Simulation summary

DFT-r2SCAN gives the (121) facet of tetragonal TiAu$_4$ in I4/m, No. 87 a surface formation energy of 1.18 J/m2.

G0W0@r²SCAN (with r²SCAN's spin-orbit coupling added) gives Ba3Hf2O7 in I4/mmm a calculated minimum direct band gap (G0W0+SOC) of 5.72 eV and a lowest direct bandgap relative to the fundamental bandgap (one-shot GW with spin-orbit interaction) of 0.05 eV.

DFT-r2SCAN predicts that the (041) facet of orthorhombic Zr$_8$Bi in Cmcm, No. 63 has a surface formation energy of 1.58 J/m2.

HSE06+D3 gives tetragonal CuCr$_2$O$_4$ in I4$_1$/amd, No. 141 a calculated bandgap energy of 2.30 eV.

DFT-HSE06 gives CuInTeS in Cc a magnetic moment per atom of 0.00 μB per atom.

r²SCAN+rVV10 gives trigonal TmCoI in P$\bar{3}$m1, No. 164 (remark: 4f levels left out) an exfoliation energy per unit area of 15.0 meV Å⁻², an ionisation energy of a free-standing layer of 4.323 eV, a calculated bandgap difference ΔE$_g$ (isolated layer minus bulk crystal) of 0.00 eV and a vacuum level difference across the freestanding monolayer of 0.00 eV.

DFT-r2SCAN gives monoclinic FeNi$_5$ in C2/m, No. 12 a shear elastic modulus of 99 GPa and an elastic modulus of 257 GPa.

DFT-r2SCAN predicts that rhombohedral Sc$_2$SiTe in R$\bar{3}$m, No. 166 has a cell volume per atom of 23.2 Å³/atom.

the RPA on the volume (on r²SCAN's orbitals) gives tetragonal Mg$_4$TeSe$_2$S in P$\bar{4}$m2, No. 115 a RPA equilibrium volume of 26.71 Å³/atom.

DFT-PBEsol gives the (110) facet of B2 TbZn a surface formation energy of 1.14 J/m2.

r²SCAN+U gives orthorhombic Fe$_2$WO$_6$ in Pbcn, No. 60 a calculated bandgap energy of 2.04 eV.

DFT-HSE06 predicts that monoclinic LiCdCl$_3$ in C2/m, No. 12 has a calculated bandgap energy of 5.18 eV.

DFT-r2SCAN predicts that BaP3 in C2/m has a heat of formation of -0.84 eV/atom.

DFT-r2SCAN gives tetragonal Rb$_2$CrF$_6$ in I4/mmm, No. 139 a crystal density of 3.66 g cm⁻³, an E$_{compound}$ − E$_{competing}$ phases of 6 meV/atom and a cohesive energy per atom of 4.17 eV/atom.

DFT-HSE06 predicts that monoclinic Li$_3$TaO$_4$ in P2/c, No. 13 has a magnetic moment per atom of 0.00 μB per atom.

DFT-r2SCAN gives monoclinic CsK$_2$AlO$_3$ in C2/m, No. 12 a compression modulus of 45 GPa.

DFT-r2SCAN gives tetragonal Nb$_4$CoSi in P4/mcc, No. 124 a cell volume per atom of 15.9 Å³/atom.

rev-vdW-DF2 predicts that trigonal Bi$_4$SiTe$_7$ in P$\bar{3}$m1, No. 164 has a crystal density of 7.36 g cm⁻³ and an E$_{compound}$ − E$_{competing}$ phases of 51 meV/atom.

the RPA on the bulk modulus (on r²SCAN's orbitals) predicts that trigonal CaAg$_2$Te$_2$ in P$\bar{3}$m1, No. 164 has a bulk modulus in the random-phase approximation of 48 GPa.

DFT-HSE06 gives Li2MgH4 in Pbam a calculated bandgap energy of 4.56 eV.

DFT-r2SCAN predicts that tetragonal LuIn in P4/mmm, No. 123 has a cell volume per atom of 24.5 Å³/atom.

r²SCAN+rVV10 gives rhombohedral Ag$_2$Zn(CO$_3$)$_2$ in R$\bar{3}$, No. 148 a magnetic moment per atom of 0.00 μB per atom.

DFT-r2SCAN gives rocksalt LaSe a cell volume per atom of 28.5 Å³/atom. Measurements on it find a volume of 27.60 Å³/atom (diffraction).

G0W0@r²SCAN, before the exciton gives orthorhombic HgZn$_2$S$_3$ in Fdd2, No. 43 a calculated G₀W₀ quasiparticle gap (excitonic effects neglected) of 2.31 eV.

DFT-r2SCAN predicts that Ta4NbRe3 in Pmmm has a magnetic moment per atom of 0.00 μB per atom.

r²SCAN+rVV10 gives ZrAsTe in Immm a heat of formation of -1.04 eV/atom.

r²SCAN+U+rVV10 gives rhombohedral CuFeO$_3$ in R$\bar{3}$, No. 148 a max. atomic moment of 3.82 μB, a magnetization of 0.72 T and an energy by which FM order is favored over the best competing order of -260 meV per magnetic atom.

DFT-r2SCAN predicts that monoclinic Cd$_2$Zn$_2$TeSe$_3$ in C2, No. 5 has an ε$_∞$ (r2SCAN) of 6.86.

DFT-r2SCAN predicts that DyUN2 in R-3m (remark: 4f moments left out) has a max. atomic moment of 1.73 μB, a magnetization of 0.00 T, a magnitude of the spin polarization at the Fermi level of 0.00 % and an energy by which FM order is favored over the best competing order of -23 meV per magnetic atom.

DFT-r2SCAN gives A15 Mo$_3$Pt a cell volume per atom of 15.5 Å³/atom. In experiments on Mo3Pt (Pm-3n), the volume is 15.50 Å³/atom (diffraction).

DFT-r2SCAN gives orthorhombic ZnAlON in Pca2$_1$, No. 29 a heat of formation of -1.69 eV/atom.

DFT-r2SCAN gives orthorhombic SrLu$_2$Te$_4$ in Pnma, No. 62 a compression modulus of 45 GPa.